Computed values

Q: What does r²SCAN+rVV10 give for WZnPb₂O₆ (#146)?
A: The volumetric mass density is 9.87 g cm⁻³ and the atomisation energy per atom is 5.18 eV atom⁻¹.

Task: estimate the r²SCAN+U result for Mn₅Ca₂O₈ (#139).
Answer: max. atomic moment 4.29 μB and energy change from FM to the most stable non-FM ordering -31 meV per magnetic atom

Task: estimate the r²SCAN+U result for FeF₂ (#12).
Answer: ΔH_f -2.51 eV atom⁻¹
In experiments on FeF2 (P42/mnm), the formation enthalpy is -715 kJ/mol (powder, 298.15 K, solid-electrolyte EMF at 897-1098 K).

Task: estimate the r2SCAN result for Os₂NdP₂ (#139).
Answer: bulk modulus B_0 123 GPa

Q: What does DD-r²SCANH with spin-orbit coupling give for Hf₂LuCsO₆ (#164)?
A: The DD-r2SCANH minimum direct gap minus fundamental gap is 0.19 eV.

Task: estimate the r2SCAN result for Rh₂EuAs₂ (#139).
Answer: calculated VBM–CBM gap 0.00 eV

Task: estimate the r²SCAN+U result for KNiO2 (P212121).
Answer: calculated VBM–CBM gap 1.85 eV

Task: estimate the r²SCAN+U+rVV10 result for goethite (FeO₂H) (#62).
Answer: net magnetic moment μ 0.00 Bohr magnetons per atom

Task: estimate the r2SCAN result for Fe₂Ti (#139).
Answer: max. atomic moment 2.56 μB, saturation magnetization 1.05 T and abs((N_↑ − N_↓)/(N_↑ + N_↓)) at E_F 36 %
As measured, Fe2Ti (P63/mmc) has an ordered moment of 1.4 μB (for Fe, the largest, on the 6h site, at 4 K).

Task: estimate the G0W0@r²SCAN result for BiTeBr (P3m1) (start: r²SCAN).
Answer: minimum direct band gap E_g (G0W0 on r2SCAN) 1.95 eV and ΔE_g (direct minus fundamental, G0W0 from r²SCAN) 0.02 eV
When it is measured, the smallest direct gap is 0.5 eV (295 K, absorption edge).

Task: estimate the PBE result for Ga₅Os₃Lu₄ (#38).
Answer: ΔH_f -0.49 eV atom⁻¹

Task: estimate the r²SCAN+rVV10 result for TiCa₂O₄ (#139).
Answer: net magnetic moment μ 0.00 Bohr magnetons per atom

Q: What does r²SCAN+rVV10 give for CuAgF₆ (#148)?
A: The calculated VBM–CBM gap is 1.05 eV.

Task: estimate the PBE result for LiBaNbO4 (P63).
Answer: calculated VBM–CBM gap 4.01 eV

Task: estimate the r2SCAN result for MgNaBO₃ (#15).
Answer: volume 9.9 Å³/atom
When it is measured, the volume is 10.02 Å³/atom (295 K, diffraction).

Q: What does evGW0 give for Na7NbSiSe8 (P1)?
A: The calculated VBM–CBM gap is 3.60 eV.

Task: estimate the PBE result for Rh₂Ru₂BaB₄ (#81).
Answer: net magnetic moment μ 0.00 Bohr magnetons per atom

Q: What does r²SCAN+U give for K3Cr4F12 (R-3)?
A: The max. atomic moment is 3.10 μB, the saturation magnetization is 0.64 T and the energy change from FM to the most stable non-FM ordering is 12.6 meV per magnetic atom.

Q: What does r²SCAN+rVV10 give for KTlPb2S3 (P21/m)?
A: The ΔH_f is -0.73 eV atom⁻¹.

Q: What does r²SCAN+U give for V₂PbSrO₆ (#107)?
A: The volumetric mass density is 6.36 g cm⁻³ and the decomposition energy ΔE_d (compound minus competing phases) is 56 meV per atom.

Q: What does r2SCAN give for Ti6IrCu (Pm-3)?
A: The ΔH_f is -0.33 eV atom⁻¹.

Task: estimate the r2SCAN result for Fe₃MgY₂ (#166).
Answer: volumetric mass density 5.48 g cm⁻³, atomisation energy per atom 3.85 eV atom⁻¹ and total DOS at the Fermi energy 0.509 per eV per atom

Task: estimate the r²SCAN+U result for Fe₂NiO₄ (#2).
Answer: volume 10.4 Å³/atom

Q: What does the learned potential PET-OMATPES, at its own relaxed structure and not DFT's give for GdN₃H₆ (#167)?
A: The equilibrium volume predicted by a machine-learned interatomic potential is 9.23 Å³/atom, the MLIP formation energy (MLIP-relaxed structures) is -0.631 eV atom⁻¹ and the machine-learned force field energy above the hull of competing phases at MLFF-optimised geometries is -5 meV per atom.

Q: What does r2SCAN give for CsZr2XeS4 (P2/m)?
A: The net magnetic moment μ is 0.00 Bohr magnetons per atom.

Task: estimate the HSE06 result for RhAsS (Pca21).
Answer: calculated direct band gap 2.32 eV

Q: What does PBE give for AlCrF6 (Fm-3m)?
A: The rigidity modulus is 62 GPa and the Young's modulus E is 158 GPa.

Task: estimate the HSEsol result for Al₂CaSe₄ (#97).
Answer: calculated direct band gap 3.82 eV, volumetric mass density 3.98 g cm⁻³ and decomposition energy ΔE_d (compound minus competing phases) 28 meV per atom

Q: What does DD-RSH-CAM with spin-orbit coupling give for BiPbLiCl₆ (#174)?
A: The calculated VBM–CBM gap is 3.18 eV.

Task: estimate the PBE result for Be₃Sc₃Si₂B (#189).
Answer: bulk modulus B_0 110 GPa

Q: What does r2SCAN give for Zn₄Pd₃Rh (#229)?
A: The bulk modulus B_0 is 171 GPa.

Q: What does r2SCAN give for Sn₃NaGe₂ (#113)?
A: The ΔH_f is -0.05 eV atom⁻¹.